Simulation summary

YIrP [P213] by r2SCAN -> magnetic moment per atom 0.00 μ_B/atom
ilmenite-type NaNbO3 [R-3] by r2SCAN -> ion-clamped dielectric constant 3.74, wavenumber of the softest optical phonon 166 1/cm, maximum zone-center phonon frequency with LO-TO splitting 812 1/cm, Pekar factor 1/ε∞ − 1/ε_0 0.196
zirconium lead carbide Zr2Pb2C [P-3m1, No. 164] by r2SCAN+rVV10 -> volume 22.1 Å³/atom
tin fluoride SnF4 [R3m, No. 160] by HSE06 -> theoretical electronic band gap 4.68 eV
yttrium aluminum silicide YAlSi [Cmcm, No. 63] by optB86b-vdW -> volume 19.5 Å³/atom; vs experiment: volume 19.57 Å³/atom (diffraction)
SnPbSeS [P4mm, No. 99] by rev-vdW-DF2 -> enthalpy of formation -0.53 eV atom⁻¹
lithium calcium phosphide LiCaP [Pnma, No. 62], start: r²SCAN by G0W0@r2SCAN -> lowest direct Eg^QP (G0W0 from r2SCAN) 2.53 eV, Eg,dir − Eg (G0W0 on r2SCAN) 0.00 eV
LaIrIn5 [P4/mmm] by PBEsol -> logarithmic average phonon frequency ω_log 10.9 meV, λ × mean-squared phonon energy 43 meV²
Sr2Ca2Hg intermetallic [I4/mmm, No. 139] by r2SCAN -> spectral width of the transparent region above the lowest plasmon frequency 0.00 eV, width of the photon-energy interval showing hyperbolic behaviour 0.00 eV, C* value in CIELAB colour space 13, lightness L* 86, CIELAB a* 2, b* component in CIE L*a*b* color space 13
BaSrHfGeO6 [F-43m] by HSE06 -> volume 12.7 Å³/atom
TcH [P63/mmc] by r2SCAN with the coupling to phonons -> γ (r2SCAN) 2.22 mJ/(mol K²)
La2SiCl2 [R-3m, No. 166], temperature: 300 by r2SCAN+D4 -> four-phonon scattering rate of heat-carrying phonons normalized to their total rate at 300 K (Boltzmann equation, r2SCAN functional) 7 %, phonon mean-free-path at a normalised accumulated thermal conductivity of 0.5 at 300 K (Peierls–Boltzmann equation, r²SCAN) 44.1 nm
thorium hafnium silicide Th2HfSi2 [P4/mbm, No. 127] by r2SCAN -> enthalpy of formation -0.65 eV atom⁻¹
Pd3Tl2Se2 [R-3m], species: Se by r2SCAN -> reaction energy ΔE_rxn for decomposition releasing Se(s) 0.71 eV per Se atom, weight loss as selenium in the first decomposition step 17.8 %
TaLiNF3 [P1, No. 1] by r2SCAN+D4 -> enthalpy of formation -2.67 eV atom⁻¹
SrCa3Pd intermetallic [Pm-3m, No. 221], wavelength: 633, thickness: 10 by PBEsol, for the best-conducting or the mean polarisation -> lowest plasmon energy for the most conductive or the average polarisation 7.14 eV
Ga6Ge2SiS3 [I-42d, No. 122] by r2SCAN -> magnetic moment per atom 0.00 μ_B/atom
ZnGeTe2 [P3m1, No. 156] by r2SCAN+rVV10 -> magnetic moment per atom 0.00 μ_B/atom
cesium potassium selenide CsKSe3 [Cmc21, No. 36] by r2SCAN+rVV10 (remark: without LO-TO splitting) -> top zone-centre optical mode 257 1/cm
HfNb8C8 [P-31m] by PBEsol -> volume 11.8 Å³/atom
rubidium barium bromide RbBaBr3 [R3c, No. 161] by r2SCAN+rVV10 -> εs 5.4
NaBF4 [I41/a, No. 88] by r2SCAN -> E_hull (compound itself excluded from the hull) 17 meV per atom
Au2InPb2Bi intermetallic [P-4m2, No. 115] by r2SCAN -> enthalpy of formation -0.08 eV atom⁻¹
MgPdGa [Pnma] by r2SCAN -> fraction of incident solar radiation absorbed by a flat surface 31 %, localised surface plasmon Q factor (−ε1/ε2) for 633 nm light 0.82, reflectance (633 nm) 71 %, luminous transmittance in daylight (10 nm film) 31 %, reflectance difference between polarizations at 633 nm 6 points